At the MACE-MPA-0 (machine-learned potential) level, TaGe2 (space group P6222) shows a lowest zone-center optical phonon frequency (negative if imaginary) of 104.0 cm⁻¹.
At the r2SCAN level, Al$_{5}$N$_{3}$PAs (space group Imm2) shows a lowest zone-center optical phonon frequency (negative if imaginary) of 88.30 cm⁻¹.
According to rSCAN, ZnMoNb$_{2}$ (space group P4/mmm) (uniaxially strained by -1.5% along [110]) has a density of states N(E) averaged over approximately E$_{F}$ ± 0.2 eV of 0.454 states/eV per atom.
According to PBEsol, V3CN2 (space group Immm) (remark: doubtful) has a direction-averaged ω$_{p}$ of 6.151 eV and a product of resistivity and electron mean free path, averaged over directions of 5.823 10⁻¹⁶ Ω m².
According to PET-OMAD-S (machine-learned potential), PbCu$_{2}$BeSe$_{4}$ (space group I-42m) has a Hill-averaged shear modulus G$_{H}$ of 22.00 GPa, a Hill-averaged Young's modulus of 58.88 GPa, a C11 of 82.08 GPa, a C12 of 50.36 GPa, a C13 of 52.29 GPa and a C33 of 71.93 GPa.
According to PBEsol+D3, K4CdAs2 (space group R-3m) has a mean atomic volume of 36.2 Å³ per atom. Experiment gives it a volume of 38.42 Å³/atom (diffraction).
At the B1WC level, CdHg2ZnTe4 (space group P-4m2) (+1% biaxial strain in the (110) plane) shows a calculated band gap E$_{g}$ of 0.60 eV.
At the HSE06 level, BaN₂Ti (space group I4̄2d) shows a calculated band gap E$_{g}$ of 2.75 eV.
At the r2SCAN level, Ba2CuNiO4 (space group C2/m) (-3% biaxial strain in the (001) plane) shows a lowest zone-center optical phonon frequency (negative if imaginary) of 41.53 cm⁻¹.
According to HSE06, MgCsRbBr$_{2}$Cl$_{2}$ (space group I4mm) has a calculated band gap E$_{g}$ of 5.50 eV.
According to MACE-MPA-0 (machine-learned potential), Mo$_{2}$ZrN$_{3}$ (space group R32) (remark: doubtful: it relaxed to a cell whose proportions differ from the given one's by over 8%) has a heat of formation of -0.66 eV per atom.
According to PBEsol, HgZn$_{2}$STe$_{2}$ (space group Imm2) (remark: without LO-TO splitting) has a top zone-centre optical mode of 246 cm⁻¹.
At the BEEF-vdW level, Zr$_{3}$GeO$_{8}$ (space group Pmmm) (remark: without LO-TO splitting) shows a top zone-centre optical mode of 797 cm⁻¹.
According to LAK, ordered W$_{0.5}$Mo$_{0.5}$Si (space group P4mm) has a density of states N(E) averaged over approximately E$_{F}$ ± 0.2 eV of 0.294 states/eV per atom and a mean Fermi speed of 4.300 10⁵ m/s.
At the r2SCAN level, TlBaO$_{6}$I (space group P312) shows a static dielectric constant of 11.8.
According to PET-MAD-S 1.6 (machine-learned potential), In$_{2}$Zr$_{2}$N (space group R-3m) has a mean atomic volume of 19.2 Å³ per atom.
At the PBEsol level, Sn$_{2}$GaMn$_{6}$Si$_{3}$ (space group Cmmm) shows a heat of formation of -0.09 eV per atom.
At the r2SCAN+rVV10 level, AlZr$_{2}$Cd (space group P4/mmm) shows a density of states N(E) averaged over approximately E$_{F}$ ± 0.2 eV of 0.668 states/eV per atom and a mean Fermi speed of 3.940 10⁵ m/s.
According to r2SCAN, CuAu$_{2}$SbS$_{4}$ (space group I-42m) has a mean atomic volume of 22.1 Å³ per atom.
At the PBEsol level, GaRu$_{3}$ (space group I4/mmm) (constrained to the Mn$_{3}$Ga lattice) shows a lowest zone-center optical phonon frequency (negative if imaginary) of 173.7 cm⁻¹.
According to SCAN, AgAs (space group P-3m1) has a density of states N(E) averaged over approximately E$_{F}$ ± 0.2 eV of 0.381 states/eV per atom and a mean Fermi speed of 7.404 10⁵ m/s.
According to r2SCAN, BeCdSe2 (space group Cm) has a cell length a of 13.06 angstrom, a lattice parameter b of 3.915 angstrom, a c of 7.059 angstrom, a theoretical density of 5.198 g/cm3, a mean NN distance of 2.342 angstrom and a cell angle beta (conventional cell) of 98.60 degrees.
At the PBEsol level, ordered Mg$_{0.5}$Hg$_{0.5}$S (space group P3m1) (uniaxially strained by +2.25% along [1-100]) (remark: without LO-TO splitting) shows a top zone-centre optical mode of 348 cm⁻¹.
According to HSE06, Mg$_{2}$GeO$_{4}$ (space group P-3m1) has a calculated band gap E$_{g}$ of 5.41 eV. In the lab, Mg2GeO4 (spinel, Fd-3m) shows an optical gap of 5.1 eV (film, spectroscopic ellipsometry).
According to r2SCAN, Zn4SSe2Te (space group I-42m) (-2% uniaxial strain along [001]) has a lowest zone-center optical phonon frequency (negative if imaginary) of 70.56 cm⁻¹, an average ε$_{∞}$ of 6.590 and a polarization-averaged long-wavelength refractive index of 2.567.
According to PET-OMat-S (machine-learned potential), Hg$_{3}$Ni$_{2}$Zr (space group P6/mmm) (remark: without LO-TO splitting) has a top zone-centre optical mode of 254 cm⁻¹.
At the PBEsol+DMFT level, gamma′-Co$_{3}$Ti shows a long-time d-shell moment in the paramagnet (maximum over sites) of 0.375 Bohr magnetons, a max. d-shell μ$_{inst}$ of 1.617 Bohr magnetons and a QP mass enhancement of 1.701.
At the HSE06 level, Pd$_{2}$NiNb$_{3}$Ti$_{6}$ (space group Cmmm) shows a mean atomic volume of 16.0 Å³ per atom.
According to AM05, Zn$_{2}$Si (space group R-3m) has a calculated band gap E$_{g}$ of 0.00 eV.
According to r2SCAN, CsAcSeTe (space group R3m) has a heat of formation of -1.94 eV per atom.
At the SevenNet-0+D3(BJ) (machine-learned potential) level, ordered BeSnP$_{1.5}$As$_{0.5}$ (space group C2) (biaxially strained by -2.4% in the (001) plane) shows a strain energy of 7.022 meV atom⁻¹ and a mean in-plane stress σ$_{∥}$ (positive = tensile) of -2.322 GPa.
At the PET-OMat-S (machine-learned potential) level, ordered Zr$_{0.5}$Ti$_{0.5}$V$_{2}$ (space group F-43m) shows a lowest zone-center optical phonon frequency (negative if imaginary) of 89.41 cm⁻¹.